DFT-r2SCAN predicts that ZnIn2GeN4 [I-42m] has a volume per atom of 13.4 A^3/atom. SevenNet-0 (machine-learned potential) predicts that delafossite CuAlO2 [R-3m] has a volume per atom of 10.2 A^3/atom. As measured, it has a volume of 10.04 Å³/atom (diffraction). DFT-r2SCAN gives Fe<sub>2</sub>Pd<sub>3</sub>Zn [P4/mmm] a volume per atom of 13.8 A^3/atom. DFT-r2SCAN gives Ag<sub>2</sub>Ga<sub>5</sub>Al [I4/mmm] a volume per atom of 17.3 A^3/atom. DFT-PBEsol gives NbCu<sub>2</sub> [P6/mmm] a volume per atom of 13.3 A^3/atom. DFT-HSE06 predicts that NaScCdF<sub>6</sub> [P3] has a volume per atom of 11.2 A^3/atom. DFT-HSE06 predicts that BaZrF<sub>6</sub> [Fm-3m] has a volume per atom of 24.5 A^3/atom. In the lab, BaZrF6 (Cmme) shows a volume of 15.02 Å³/atom (293 K, diffraction). rev-vdW-DF2 gives RbSrCaO6I [R3] (at 2.5 GPa) a volume per atom of 16.3 A^3/atom. r2SCANh+SOC predicts that CaMg2ZnBi2N6 [P1] has a volume per atom of 15.0 A^3/atom. DFT-r2SCAN gives β-WB [Cmcm] (-2.4% uniaxial strain along [010]) a volume per atom of 10.3 A^3/atom. When unstrained WB (I41/amd) is measured, the volume is 10.27 Å³/atom (diffraction). PET-MAD-S 1.6 (machine-learned potential) gives Cs2RbAsF6 [Fm-3m] (+0.8% uniaxial strain along [110]) a volume per atom of 21.0 A^3/atom. DFT-HSE06 predicts that GeSb2Se2Te2 [R-3m] (-1% biaxial strain in the (10-10) plane) has a volume per atom of 26.6 A^3/atom. B3PW91 predicts that AgHg<sub>2</sub>InSe<sub>4</sub> [I-42m] has a volume per atom of 29.2 A^3/atom. DFT-PBEsol gives Cs2MgCl4 [I4/mmm] a volume per atom of 30.4 A^3/atom. Experiment gives Cs2MgCl4 (Pnma) a volume of 34.72 Å³/atom (diffraction). rVV10 gives Sn<sub>3</sub>PtS<sub>6</sub>Se<sub>2</sub> [P3m1] (+1.2% uniaxial strain along [11-20]) a volume per atom of 23.6 A^3/atom. DFT-r2SCAN predicts that B2NP [Pmc21] (+2.4% biaxial strain in the (001) plane) has a volume per atom of 9.1 A^3/atom. DFT-HSE06 gives CaLa<sub>2</sub>Zn<sub>3</sub> [P4/mmm] a volume per atom of 26.7 A^3/atom. DFT-r2SCAN gives TiV4W [F-43m] (-1% biaxial strain in the (001) plane) a volume per atom of 14.2 A^3/atom. mBEEF gives YTi<sub>2</sub>Mn<sub>3</sub> [P4/mmm] (remark: doubtful: the cell isn't fully relaxed) a volume per atom of 17.9 A^3/atom. DFT-HSE06 gives NbV<sub>2</sub>C [Cmcm] a volume per atom of 11.7 A^3/atom. r2SCAN+SOC predicts that Ta5Mo3 [P4/mmm] has a volume per atom of 17.0 A^3/atom. DFT-HSE06 predicts that VRhZn [P4/nmm] (-1% biaxial strain in the (001) plane) has a volume per atom of 13.4 A^3/atom. DFT-HSE06 predicts that Nb<sub>2</sub>Mn<sub>3</sub>Ge [R-3m] (remark: doubtful) has a volume per atom of 16.4 A^3/atom. DFT-HSE06 gives Zn<sub>3</sub>V<sub>2</sub>O<sub>8</sub> [P-1] a volume per atom of 12.6 A^3/atom. PET-MAD-S 1.6+D3(BJ) (machine-learned potential) predicts that Al<sub>2</sub>O<sub>3</sub> [C2/m] has a volume per atom of 9.0 A^3/atom. Experiment gives Al2O3 (R-3c) a volume of 8.47 Å³/atom (diffraction). DFT (LDA) gives Cs2KIrH6 [Fm-3m] a volume per atom of 15.9 A^3/atom. rVV10 gives LiHgBr<sub>3</sub> [C2/m] (+1% biaxial strain in the (001) plane) a volume per atom of 29.6 A^3/atom. vdW-DF3-opt2 gives NbOBr2 [C2] a volume per atom of 22.8 A^3/atom. HISS gives In<sub>2</sub>Al<sub>5</sub>As<sub>4</sub>Bi<sub>3</sub> [R3m] (+1.6% uniaxial strain along [1-100]) a volume per atom of 27.9 A^3/atom. DFT-HSE06 gives Ca<sub>8</sub>AgAu<sub>3</sub> [P422] a volume per atom of 30.7 A^3/atom. HSE12s predicts that Cu2TiAs2 [P-3m1] has a volume per atom of 16.1 A^3/atom. MACE-MPA-0 (machine-learned potential) gives BaMgPd<sub>2</sub> [R-3m] a volume per atom of 25.7 A^3/atom.